Computed values

compound  symmetry  case  method  result  lab value
HfN  P63/mmc  -  DFT (PBE)  volume 11.7 Å³ per atom  HfN (Fm-3m): volume = 11.53 Å³/atom (diffraction)
GeMgNa2O4  C2/m  -  revPBE+D3(BJ)  mean electron effective mass 0.36 electron masses  -
TaAsP  P4/mmm  1 + 1 superlattice  DFT (PBE)  volume 15.7 Å³ per atom  -
In2SSe  -  sheet  HSE06@PBE  computed band gap 2.45 eV  -